rhombohedral HfLi2O6Te (R3, #146)
functional: derived from the RPA on the volume (on r2SCAN's orbitals)
theoretical density from the RPA equilibrium volume: 6.09 g/cm3

(021) monoclinic CeRu2Sm2 surface (C2/c, #15)
functional: r²SCAN
WF: 3.06 eV

rhombohedral Ag4Fe2Mo3O14 (R3m, #160)
functional: r2SCAN+U
calculated lowest direct bandgap: 0.98 eV

trigonal AlPdScTe5 (P-3m1, #164)
functional: r2SCAN+rVV10
density ρ: 5.87 g/cm3
signed distance to the hull of all other phases (positive above): 40 meV atom⁻¹
cohesive energy of the solid: 3.82 eV atom⁻¹
Fermi-level density of states: 0.24 per eV per atom

orthorhombic Co6In14Ni3 (C222, #21)
functional: LDA
remark: the magnetic order is undecided
largest local moment: 1.03 Bohr magnetons
net magnetization: 0.00 T
abs((N_↑ − N_↓)/(N_↑ + N_↓)) at EF: 0.00 %
min(E_non-FM) − EFM: -1 meV per magnetic atom

cubic BeP (F-43m, #216)
functional: r²SCAN
density ρ: 2.19 g/cm3
signed distance to the hull of all other phases (positive above): 431 meV atom⁻¹
cohesive energy of the solid: 3.52 eV atom⁻¹
Fermi-level density of states: 0.56 per eV per atom

(110) cubic Co2GeHf surface (Fm-3m, #225)
functional: r²SCAN
specific surface energy: 2.09 J/m²

monoclinic AgF5Fe (C2/c, #15)
functional: r2SCAN+U
largest local moment: 4.01 Bohr magnetons
net magnetization: 0.00 T
min(E_non-FM) − EFM: -133 meV per magnetic atom

orthorhombic O6RuZr2 (Pbcn, #60)
functional: r²SCAN
density ρ: 5.92 g/cm3
signed distance to the hull of all other phases (positive above): 119 meV atom⁻¹
cohesive energy of the solid: 6.63 eV atom⁻¹

CrFeP2 (Pmn21)
functional: r²SCAN
modulus of rigidity (G): 122 GPa
Young modulus: 287 GPa

tetragonal In2NbRuSn3 (P42/mcm, #132)
functional: r²SCAN
volume per atom: 21.8 Å³ per atom

monoclinic Cu2SnTaTe5 (C2, #5)
functional: r2SCAN+rVV10
magnetization M: 0.00 μ_B/atom

monoclinic Al2N (Pc, #7)
functional: r²SCAN
density ρ: 3.01 g/cm3
signed distance to the hull of all other phases (positive above): 49 meV atom⁻¹
cohesive energy of the solid: 5.03 eV atom⁻¹
Fermi-level density of states: 0.13 per eV per atom

trigonal S4SnTe (P-3m1, #164)
functional: HSE
calculated lowest direct bandgap: 1.36 eV

tetragonal BLiO8Se2 (P-4, #81)
functional: HSE
calculated lowest direct bandgap: 6.13 eV

monoclinic BiMoO4 (C2/c, #15)
functional: r2SCAN+rVV10
enthalpy of formation: -1.83 eV atom⁻¹

triclinic GeNbTe4Ti (P-1, #2)
functional: r2SCAN+rVV10
density ρ: 6.49 g/cm3
signed distance to the hull of all other phases (positive above): 36 meV atom⁻¹
cohesive energy of the solid: 4.28 eV atom⁻¹
Fermi-level density of states: 0.20 per eV per atom

orthorhombic HfSe4Ta2 (Pnnm, #58)
functional: r2SCAN+rVV10
magnetization M: 0.00 μ_B/atom

monoclinic Br2Hg2Se2Zn (C2, #5)
functional: r²SCAN
enthalpy of formation: -0.57 eV atom⁻¹

orthorhombic dimolybdenum carbide
functional: r²SCAN
incompressibility: 308 GPa
measured: bulk modulus 307 GPa (by high-pressure x-ray diffraction)

monoclinic CoRhTe6Zr (Cm, #8)
functional: r2SCAN+rVV10
volume per atom: 25.9 Å³ per atom

orthorhombic GaHfO6Sb (P21212, #18)
functional: r2SCAN+rVV10
calculated Eg: 3.28 eV

monoclinic BaCoInO4 (P21/c, #14)
functional: r2SCAN+U
magnetization M: 0.00 μ_B/atom

(021) monoclinic K8Te18Ti9 surface (Cm, #8)
functional: r2SCAN+rVV10
specific surface energy: 0.40 J/m²

KCoO2 (I-42d)
functional: r2SCAN+U
modulus of rigidity (G): 28 GPa
Young modulus: 73 GPa

GdIrO3 (Cmcm)
functional: r²SCAN
density ρ: 11.35 g/cm3
signed distance to the hull of all other phases (positive above): 94 meV atom⁻¹
cohesive energy of the solid: 6.15 eV atom⁻¹

hexagonal BaO3Re (P63/mmc, #194)
functional: HSE
enthalpy of formation: -2.14 eV atom⁻¹

tetragonal Co3Rh4Sb (P4/mmm, #123)
functional: r²SCAN
volume per atom: 13.6 Å³ per atom

InCrBr7 (P63/mmc)
functional: r2SCAN+U+rVV10
largest local moment: 3.08 Bohr magnetons
net magnetization: 0.00 T
abs((N_↑ − N_↓)/(N_↑ + N_↓)) at EF: 0.00 %
min(E_non-FM) − EFM: -8 meV per magnetic atom

V5Mn4C2 (I4/mmm)
functional: GGA-PBEsol
remark: the magnetic order is undecided
largest local moment: 0.40 Bohr magnetons
net magnetization: 0.07 T
abs((N_↑ − N_↓)/(N_↑ + N_↓)) at EF: 40 %

triclinic Cu2O3Ru (P1, #1)
functional: r²SCAN
magnetization M: 0.01 μ_B/atom

cubic C27CoHf20Zr6 (Fm-3m, #225)
functional: r²SCAN
enthalpy of formation: -0.96 eV atom⁻¹